tetragonal Cs2AgF4: theory against experiment

Lattice constant a. Calculations give 4.449 Å with r2SCAN and 4.54 Å with PBE. In the lab it is 4.59 Å (295 K, neutron powder diffraction).

Volume. Calculations give 22.1 Å³/atom with SevenNet-l3i5 (machine-learned potential), 19.24 Å³/atom with LDA, 20.31 Å³/atom with PBEsol, 20.71 Å³/atom with PET-MAD-S 1.6 (machine-learned potential), 20.66 Å³/atom with r2SCAN and 21.81 Å³/atom with PBE. In the lab it is 21.27 Å³/atom (diffraction).

Lattice constant c. Calculations give 14.62 Å with r2SCAN and 14.81 Å with PBE. Experiment gives 14.213 Å (295 K, neutron powder diffraction) and 14.192 Å (K2NiF4 type).